Formula & Symmetry & System & measured & Method & Volume [Å³ per atom] \\
\hline
InBa$_{3}$As$_{3}$ & Pnma, #62 & - & volume = 32.86 Å³/atom (diffraction) & r2SCAN+rVV10 & 33.3 \\
ZrMnPd6 & Fm-3m & - & - & DFT-r2SCAN & 15.5 \\
HgMgSc$_{2}$ & Fm-3m, #225 & - & - & DFT-r2SCAN & 21.8 \\
WIrO$_{6}$ & P2$_{1}$/c, #14 & - & - & DFT-r2SCAN & 12.8 \\
WBa$_{3}$N$_{4}$ & Pbca, #61 & - & - & r2SCAN+rVV10 & 21.2 \\
Cd$_{4}$HgTe$_{5}$ & I-4, #82 & - & - & r2SCAN+rVV10 & 34.7 \\
manganese disilicide & P4/mmm, #123 & - & - & DFT-r2SCAN & 12.8 \\
Zn$_{2}$BaO$_{3}$ & Cmc2$_{1}$, #36 & - & - & DFT-r2SCAN & 14.9 \\
ZrTe$_{8}$Se$_{7}$O$_{32}$ & P1, #1 & non-spin-polarized & - & r2SCANh & 16.1 \\
Mg$_{3}$SeS$_{2}$ & Cc, #9 & - & - & DFT-r2SCAN & 23.7 \\
AlGa$_{3}$N$_{4}$ & Pm, #6 & - & - & DFT-r2SCAN & 11.1 \\
InBi$_{3}$Se$_{6}$ & Pm, #6 & - & - & r2SCAN+rVV10 & 28.2 \\
AuGeAs & C2, #5 & - & - & DFT-r2SCAN & 21.8 \\
dicobalt diphosphate & P2$_{1}$/c, #14 & - & volume = 10.95 Å³/atom (diffraction) & r2SCAN+U & 10.8 \\
VAcO$_{3}$ & Imma, #74 & - & - & r2SCAN+U & 12.6 \\
PbHg$_{3}$Mg$_{4}$Si$_{8}$P$_{16}$ & I-4, #82 & - & - & r2SCANh & 21.3 \\